Simulation summary

Crystal  Symmetry  System  Method  Remark  Result  observed
InAl$_2$N$_3$  I-4m2, #119  -3% biaxial strain in the (001) plane  PBEsol  -  lattice strain perpendicular to the (001) planes 3.507 %  -
rutile-type rhodium dioxide  -  at 3 GPa  PBEsol  -  (V − V$_0$)/V$_0$ -1.104 %  -
ordered Ga$_{0.5}$Al$_{0.5}$N  P3m1, #156  +2% biaxial strain in the (11-20) plane  PBEsol+D3  -  hole effective mass m$_h$* harmonically averaged over directions 0.529 mₑ  -
Nb2WCN2  P3m1  -  PBEsol  -  ρ$_{0λ}$ within the basal plane 29.57 10⁻¹⁶ Ω m²; c-axis resistivity–mean free path product 91.58 10⁻¹⁶ Ω m²; polycrystalline Poisson's ratio ν (Hill average) 0.228; polycrystalline longitudinal sound velocity 7.883 km s⁻¹; polycrystalline transverse sound velocity 4.680 km s⁻¹; Debye temperature (elastic) 703.1 K  -
MoSiC$_2$  R3m, #160  -  PBE  -  DOS within ~0.2 eV of E$_F$ 0.384 states/eV per atom; average v$_F$ 3.056 10⁵ m/s  -
Cd$_2$ZnTe$_3$  I-4m2, #119  -  LDA  -  calculated bandgap 0.87 eV  -
Ag3Ga  P-3m1  -  PBEsol  -  ρ$_{ph}$(300 K) along c 5.644 μΩ-cm; EPC constant λ 0.378; electron mean free path (EMFP) at room temperature 17.47 nm  -
HfNbC2  P4/mmm  1 + 1 superlattice  PET-OMAD-S (machine-learned potential)  -  bulk modulus 254 GPa  -
B2 AuMg  Pm-3m, #221  -  PBEsol  -  calculated bandgap 0.00 eV  -
IrO2  P42/mnm  -  PBEsol  without LO-TO splitting  highest-frequency Γ mode without LO–TO splitting 750 1/cm  highest zone-centre phonon = 752 cm⁻¹ (rutile, A1g, highest of Raman-active modes only, Raman scattering)
magnesium germanium nitride (MgGeN$_2$)  R-3m, #166  -  SevenNet-l3i5 (machine-learned potential)  without LO-TO splitting  highest-frequency Γ mode without LO–TO splitting 653 1/cm  -
hexagonal cadmium selenide  -  -  PBEsol  -  V/N 28.3 Å³/atom  volume = 28.05 Å³/atom (diffraction)
W$_2$AgPt  Pmm2, #25  -  PBEsol  -  formation enthalpy 0.20 eV/atom  -
TiTaNb$_2$  P4mm, #99  -  PBEsol  -  formation enthalpy 0.03 eV/atom  -
L12 Ni$_3$Ge  -  -  LDA  doubtful  DOS within ~0.2 eV of E$_F$ 0.465 states/eV per atom  -
FeSi-type ruthenium monosilicide  P2$_1$3, #198  -  PBEsol  -  polycrystalline Poisson's ratio ν (Hill average) 0.292; polycrystalline longitudinal sound velocity 6.758 km s⁻¹; polycrystalline transverse sound velocity 3.660 km s⁻¹; Debye temperature (elastic) 518.5 K  -
lead metaantimonate (PbSb$_2$O$_6$)  P-31m, #162  -  PET-OMat-S (machine-learned potential)  -  V/N 15.3 Å³/atom  volume = 14.54 Å³/atom (diffraction)
SrCdGe  P-6m2, #187  -  PBEsol  -  crystallographic density D$_x$ 5.599 g/cm3; mean NN distance 2.895 angstrom; unit cell dimension a 4.515 angstrom; lattice parameter c 4.580 angstrom; average Cd-site bond length (3 nearest neighbors) 2.607 angstrom  -
Nb$_4$CN$_2$  I4/mmm, #139  -  PBEsol  -  bulk modulus 286 GPa  -
antifluorite sodium sulphide  -  -  PBEsol  -  electron band mass 0.28 mₑ  -
Cu$_3$AgBr$_4$  Pm-3m, #221  -  GFN1-xTB (tight binding)  -  VRH shear modulus G 17.34 GPa; Young's modulus (Voigt–Reuss–Hill average) 47.77 GPa; highest Gamma-point phonon wavenumber of the calculated cell 178.8 1/cm; polycrystalline Poisson's ratio ν (Hill average) 0.377; polycrystalline longitudinal sound velocity 3.828 km s⁻¹; polycrystalline transverse sound velocity 1.699 km s⁻¹  -
NbTaMo  I4mm, #107  -  r2SCAN  -  DOS within ~0.2 eV of E$_F$ 0.884 states/eV per atom; average v$_F$ 5.118 10⁵ m/s  -
Au$_5$Sn  R32, #155  -  r2SCAN  -  unit cell dimension a 5.130 angstrom; lattice parameter c 14.52 angstrom; crystallographic density D$_x$ 16.61 g/cm3; mean NN distance 2.930 angstrom  a = 5.092, c = 14.333 Å (diffraction), density = 16.3 g/cm³ (ζ')
NaCl-type calcium selenide  -  +2.4% biaxial strain in the (001) plane  PBEsol  -  V/N 26.2 Å³/atom  -